First-principles data

r2SCAN run on CuPd3 in I4/mmm, tetragonal (remark: the magnetic order is undecided) finished: site magnetic moment (max.) = 0.23 μB, μ_0M_s = 0.13 T, unsigned degree of spin polarisation at E_F = 50 %, energy gain of the FM state over the most stable alternative spin configuration = 3 meV per magnetic atom
r2SCAN+U run on Ba16FeMo8O48Sc7 in Fmmm, orthorhombic finished: site magnetic moment (max.) = 3.49 μB, μ_0M_s = 0.00 T, energy gain of the FM state over the most stable alternative spin configuration = -14 meV per magnetic atom
r2SCAN run on Co2GaHf in Fm-3m, cubic finished: site magnetic moment (max.) = 1.21 μB, μ_0M_s = 0.00 T, unsigned degree of spin polarisation at E_F = 0.00 %, energy gain of the FM state over the most stable alternative spin configuration = -54 meV per magnetic atom [observed: saturation moment per atom = 0.15 μB]
r2SCAN run on Ag8Ge7P24PdSi8 in Cm, monoclinic (remark: the magnetic order is undecided) finished: site magnetic moment (max.) = 0.19 μB, μ_0M_s = 0.00 T, unsigned degree of spin polarisation at E_F = 0.00 %, energy gain of the FM state over the most stable alternative spin configuration = -1 meV per magnetic atom
HSEsol run on In8Sc7Se16Ti in C2/m, monoclinic finished: site magnetic moment (max.) = 0.84 μB, μ_0M_s = 0.01 T
HSE06 run on AsCuOTb in P4/nmm, tetragonal (remark: 4f moments left out) finished: site magnetic moment (max.) = 0.05 μB, μ_0M_s = 0.03 T
r2SCAN run on C4CaCr4 in I4/m, tetragonal finished: site magnetic moment (max.) = 0.73 μB, μ_0M_s = 0.36 T, unsigned degree of spin polarisation at E_F = 13 %, energy gain of the FM state over the most stable alternative spin configuration = 8 meV per magnetic atom
r2SCAN run on Ti4CN in Imma (remark: the magnetic order is undecided) finished: site magnetic moment (max.) = 0.07 μB, μ_0M_s = 0.07 T, unsigned degree of spin polarisation at E_F = 24 %, energy gain of the FM state over the most stable alternative spin configuration = 2 meV per magnetic atom
r2SCAN run on Ru4Si3V in Im-3m, cubic (remark: the magnetic order is undecided) finished: site magnetic moment (max.) = 1.00 μB, μ_0M_s = 0.12 T, unsigned degree of spin polarisation at E_F = 100 %, energy gain of the FM state over the most stable alternative spin configuration = 1 meV per magnetic atom
r2SCAN+U run on NaV4O9 in Pc (remark: the magnetic order is undecided) finished: site magnetic moment (max.) = 0.68 μB, μ_0M_s = 0.07 T, energy gain of the FM state over the most stable alternative spin configuration = -7 meV per magnetic atom
r2SCAN run on FeNi5Al2 in Cmmm finished: site magnetic moment (max.) = 2.91 μB, μ_0M_s = 0.54 T, unsigned degree of spin polarisation at E_F = 48 %, energy gain of the FM state over the most stable alternative spin configuration = 57 meV per magnetic atom
HSE06 run on Mn16O31Se in Cm (remark: the magnetic order is undecided) finished: site magnetic moment (max.) = 2.66 μB, μ_0M_s = 0.15 T
r2SCAN run on CuO2V in R-3m, rhombohedral (remark: the magnetic order is undecided) finished: site magnetic moment (max.) = 1.44 μB, μ_0M_s = 0.00 T
r2SCAN+rVV10 run on Cd8Hg3ReTe12 in P1, triclinic finished: site magnetic moment (max.) = 2.95 μB, μ_0M_s = 0.07 T
r2SCAN run on C2TaU in R-3m, rhombohedral finished: site magnetic moment (max.) = 1.19 μB, μ_0M_s = 0.00 T, unsigned degree of spin polarisation at E_F = 0.00 %, energy gain of the FM state over the most stable alternative spin configuration = -22 meV per magnetic atom
r2SCAN run on BiGa2Sm5 in I4/mcm, tetragonal (remark: 4f moments left out) finished: site magnetic moment (max.) = 0.06 μB, μ_0M_s = 0.04 T, unsigned degree of spin polarisation at E_F = 19 %